DFT results

ordered Mg0.5Hg0.5Se in No. 156
functional: GW (G₀W₀@LDA)
calculated minimum direct band gap: 0.604 eV

Zn3P2O8 in No. 15, uniaxial strain ε = -2.4% along [001]
functional: PBE
calculated minimum direct band gap: 3.433 eV

cubic SrTiO3 in Pm-3m
functional: HSE03
calculated minimum direct band gap: 3.460 eV
observed: smallest direct gap 3.75 eV (cubic perovskite, Γ-Γ)

ordered In0.5Al0.5P in No. 115, -0.5% equibiaxial strain in (001)
functional: GW (G₀W₀@PBE)
calculated minimum direct band gap: 2.439 eV
observed: In0.5Al0.5P (alloy, F-43m): smallest direct gap 2.69 eV (film, 5 K)

ZrSiC2 in P3m1
functional: HSE06@PBE
calculated minimum direct band gap: 1.943 eV

Ba2SnTiO6 in P4/mmm, at 2 GPa
functional: HSE06
calculated minimum direct band gap: 3.450 eV

MoSeTe, sheet, +1.5% uniaxial strain in its plane, at right angles to a shortest lattice vector, other dimensions held
functional: HSE06@PBE
calculated minimum direct band gap: 1.642 eV

Cd3S2Se in No. 156, (0001)-plane biaxial strain: -3%, cell clamped out of plane
functional: PBE+SOC
calculated minimum direct band gap: 0.576 eV